According to DFT (LDA), zinc-blende CdTe (F-43m) (+2% biaxial strain in the (001) plane) has a volume of 33.0 Å³/atom. Experiment gives unstrained CdTe (F-43m) a volume of 34.01 Å³/atom (diffraction).
At the GFN1-xTB (tight binding) level, Ge3C (P-4m2) shows a Hill shear modulus of 46.67 GPa, a modulus of elasticity (Hill average) of 120.4 GPa, a C11 of 162.9 GPa, a C12 of 57.79 GPa, a C13 of 66.83 GPa and a C33 of 152.1 GPa.
According to DFT (r2SCAN), ZnCO3 (zinc(II) carbonate) (R-3c) (on the lattice of CdCO3) has an electron band mass of 0.57 m0.
At the DFT (LDA) level, LaZn (Pm-3m) shows a volume of 24.1 Å³/atom. Experimentally, it has a volume of 26.37 Å³/atom (diffraction).
At the DFT (PBE) level, 2H-SiGe (-2.4% biaxial strain in the (0001) plane, other dimensions held) shows a theoretical direct gap E_g,dir of 0.928 eV.
At the DFT (LDA) level, InB2N3 (P3m1) shows a theoretical direct gap E_g,dir of 0.546 eV.
At the DFT (LDA) level, ZnO (zinc monoxide) (at 8 GPa) shows a theoretical bandgap of 0.88 eV. Measurements on ZnO (P63mc) at ambient pressure find a band gap of 3.2 eV (bulk).
At the MACE-MPA-0 (machine-learned potential) level, Ti2IrAl (P4/mmm) (remark: doubtful: it relaxed to a cell whose proportions differ from the given one's by over 8%) shows a C11 of 120.2 GPa, a C12 of 165.2 GPa, a C13 of 122.4 GPa, a C33 of 145.8 GPa and a C44 of 82.49 GPa.
According to PBE+U, delafossite ScCuO2 (R-3m) has an electron band mass of 0.67 m0.
According to DFT (PBEsol), CrB-type calcium monosilicide has a volume of 23.0 Å³/atom. Measurements on it find a volume of 24.22 Å³/atom (diffraction).
At the DFT (LDA) level, YAlN2 (P3m1) (+2% biaxial strain in the (0001) plane, other dimensions held) shows an electron band mass of 0.25 m0.
According to DFT (PBEsol), RuTi2C2N (P-3m1) (on the lattice of HfTi2C2N) has a density of states N(E) averaged over approximately E_F ± 0.2 eV of 0.774 states/eV per atom, a free-carrier plasma energy averaged over all directions of 3.336 eV, an in-plane Drude plasma frequency of 2.635 eV, a Drude plasma frequency for light polarized along c of 4.415 eV, a ρ_0λ averaged over transport directions of 11.80 10⁻¹⁶ Ω m² and a basal-plane ρλ of 18.80 10⁻¹⁶ Ω m².
At the HSE06@PBE level, zinc-blende ZnS (F-43m) shows a theoretical direct gap E_g,dir of 3.424 eV. In experiments on ZnS (F-43m), the band gap is 3.85 eV (zincblende, 19 K, measured value quoted from literature).
According to DFT (PBEsol), Mo3Ag (Pm-3m) (remark: without LO-TO splitting) has a top zone-centre optical mode of 237 cm^-1.
According to DFT (PBEsol), Ga2PAs (R-3m) (on the lattice of Al2PAs) has a density of states N(E) averaged over approximately E_F ± 0.2 eV of 0.452 states/eV per atom and a Fermi velocity averaged over the Fermi surface of 8.515 10⁵ m/s.
According to DFT (PBEsol), fluorite-type strontium dichloride has a lowest Γ-point phonon frequency excluding acoustic modes (imaginary reported as negative) of 142.1 cm^-1, an average κ_L at 300 K of 2.825 W/m-K and a mean κ_lat of the monoisotopic crystal at T = 300 K of 2.847 W/m-K. Measurements on SrCl2 (Fm-3m) find a thermal conductivity of 2.2074 W/(m K) (ceramic, 299.01 K, 99% dense, hot pressed with 3 vol% TiO2, corrected for radiation and TiO2, radial heat flow).